1. SiGe3O8 (C2, monoclinic), +3% [100] uniaxial strain: PBEsol strain-induced change in total energy 1.488 meV atom⁻¹, uniaxial stress (tension positive) 1.122 GPa
2. TiSnO4 (Cmmm, orthorhombic): TPSS theoretical minimum direct band gap 1.748 eV
3. Pb2BiNbO6 (Pmm2, orthorhombic): vdW-DF-cx theoretical minimum direct band gap 1.663 eV
4. InAlO3 (P63/mmc, hexagonal): PBE unit-cell edge length a 3.286 Å, cell length c 12.02 Å, crystal density 5.609 g/cm3, average nearest-neighbor distance ⟨dNN⟩ 1.958 Å, minimum first-shell coordination distance d_min of Al 1.897 Å, longest Al–neighbour distance in the first coordination sphere 1.900 Å
5. In2O (Pn-3m, cubic): PBE frequency of the lowest Γ-point optical mode (negative values denote imaginary frequencies) -86.83 1/cm
6. TiGe2O6 (C222): PW91 volume 18.3 Å³ per atom
7. W2MoReS8 (P3m1, trigonal), biaxially strained by +0.8% in the (11-20) plane: PBE+D3(BJ) theoretical energy band gap 0.00 eV
8. fluorite-type NiSi2: LDA ΔEf -0.45 eV atom⁻¹; vs experiment: formation enthalpy = -87.7 kJ/mol, or -0.303 eV/atom (thermochemical value of Oelsen and Samson-Himmelstjerna)
9. Li2Ca (Fd-3m, cubic): LDA DOS within ~0.2 eV of EF 0.865 states/eV per atom, shear modulus (VRH average) 7.86 GPa, aggregate Young's modulus Y (VRH) 20.57 GPa, elastic stiffness constant C11 26.99 GPa, elastic stiffness constant C12 13.52 GPa, elastic stiffness constant C44 8.70 GPa
10. Hf2WMoN4 (C2/m, monoclinic): PBE volume 10.9 Å³ per atom
11. TaNbCN (Pm, monoclinic), -3% [100] uniaxial strain: LDA DOS within ~0.2 eV of EF 0.618 states/eV per atom
12. Sn3S4Se2 (P-3m1, trigonal), biaxially strained by -0.75% in the (0001) plane: LDA theoretical minimum direct band gap 0.992 eV